Computed values

When NbSeSH (R3m, No. 160) (-1.5% uniaxial strain along [11-20]) is calculated with r2SCAN meta-GGA (remark: doubtful), the mean electron mass is 0.67 electron masses.
We ran TPSS on BaAlBO3F2 (P63/m, No. 176) (at 12 GPa) and found that its theoretical band gap is 7.36 eV. Experimentally, BaAlBO3F2 (P-62c) at ambient pressure has an optical gap of 7.52 eV (UV absorption edge).
When MnFe3PtNi (Pm) is calculated with GGA-PBEsol, the lattice constant a is 4.192 Å, the lattice constant b is 2.721 Å, the lattice constant c is 6.211 Å, the density is 11.32 g/cm³, the mean distance to the nearest neighbour is 2.409 Å and the β of the conventional cell is 99.41 °.
When HfV5Cr2 (I4/mmm) is calculated with DFT-LDA, the density of states within about 0.2 eV of the Fermi level is 1.531 states/eV per atom.
We ran HSE06+D3(BJ) on TiPt2SSe5 (P3m1, No. 156) (+2% biaxial strain in the (0001) plane) and found that its density of states within about 0.2 eV of the Fermi level is 0.083 states/eV per atom.
When Ni2Ir4GaAl (P4/mmm) is calculated with r2SCAN+rVV10 (remark: doubtful), the shear modulus (Hill average) is 91.63 GPa, the Young's modulus (Hill average) is 246.8 GPa, the elastic constant C11 is 413.5 GPa, the elastic constant C12 is 161.0 GPa, the elastic constant C13 is 230.8 GPa and the elastic constant C33 is 343.3 GPa.
When Fe2Co2Al (R-3m, No. 166) is calculated with GGA-PBEsol, the lattice constant a is 3.953 Å, the lattice constant c is 12.34 Å, the density is 7.653 g/cm³ and the mean distance to the nearest neighbour is 2.410 Å.
We ran PET-MAD-S 1.6 (machine-learned potential) on La2CuAu3Sn4 (P-4m2, No. 115) and found that its volume is 23.5 Å³ per atom.
When BaGa2GeO6 (R3, No. 146) (R3 order with 67% unlike pairs) is calculated with HSE06 hybrid DFT, the volume is 13.9 Å³ per atom.
When SrMg2Hg6 (Immm) (+3.6% biaxial strain in the (001) plane, other dimensions held) is calculated with r2SCAN meta-GGA, the density of states within about 0.2 eV of the Fermi level is 0.337 states/eV per atom and the mean in-plane stress, positive in tension is 2.403 GPa.
When In4B2N5As (P3m1, No. 156) is calculated with r2SCAN+rVV10, the density is 6.280 g/cm³, the mean distance to the nearest neighbour is 1.910 Å, the lattice constant a is 3.131 Å, the lattice constant c is 19.50 Å and the mean distance from the B site to its 4 nearest neighbours is 1.786 Å.
We ran HSE06 hybrid DFT on CuP2MoSe6 (C2, No. 5) and found that its largest spin moment on one atom is 2.421 μB.
When MnAuCu (I4mm) is calculated with PET-OMat-S (machine-learned potential), the lowest optical phonon at the zone centre (negative if imaginary) is 141.9 cm⁻¹.
When DyCo3B2 (P6/mmm, No. 191) is calculated with OFR2, the spin polarisation near the Fermi level is -10.63 % and the largest spin moment on one atom is 4.734 μB.
When TiNb5Ir2 (P-4m2, No. 115) is calculated with HSE06 hybrid DFT, the theoretical band gap is 0.00 eV.
We ran GGA-PBEsol on In2B2PAsSb2 (Amm2, No. 38) and found that its energy of formation is 0.24 eV per atom.
We ran WC on Co2TiSi2 (I4/mmm) and found that its density of states within about 0.2 eV of the Fermi level is 0.549 states/eV per atom.
When A15 V3Ge (Pm-3n) (+1.8% shear strain between [110] and [001]) is calculated with r2SCAN meta-GGA, the mean distance to the nearest neighbour is 2.438 Å, the shortest distance from V to its first shell of neighbours is 2.368 Å and the longest distance from V to its first shell of neighbours is 2.951 Å.
We ran PET-OMat-S (machine-learned potential) on Sr2AgSn (P21/m) and found that its bulk modulus is 27 GPa.
We ran PBEsol+DMFT on Fe3Si2 (R-3m, No. 166) and found that its largest lasting moment of a d shell in the paramagnet is 0.904 μB, its largest instantaneous moment of a d shell is 1.897 μB and its mass enhancement of the quasiparticles is 2.248.
We ran HSE06 hybrid DFT on Li3AgI4 (Amm2) and found that its volume is 33.7 Å³ per atom.
When MgLuCu2 (Amm2) is calculated with MACE-MPA-0 (machine-learned potential), the bulk modulus is 62 GPa.
We ran r2SCAN meta-GGA on Ni8PdAu3 (P-6m2, No. 187) and found that its density is 12.34 g/cm³, its mean distance to the nearest neighbour is 2.465 Å, its lattice constant a is 4.236 Å, its lattice constant c is 10.10 Å and its mean distance from the Pd site to its 11 nearest neighbours is 2.620 Å.
When Al4SiC4 (P63mc, No. 186) (+2% uniaxial strain along [0001]) is calculated with WC, the theoretical smallest direct gap is 1.710 eV. In the lab, unstrained Al4SiC4 (hexagonal wurtzite-type Al4SiC4, P63mc) shows a smallest direct gap of 3.2 eV (phase modulated spectroscopic ellipsometry).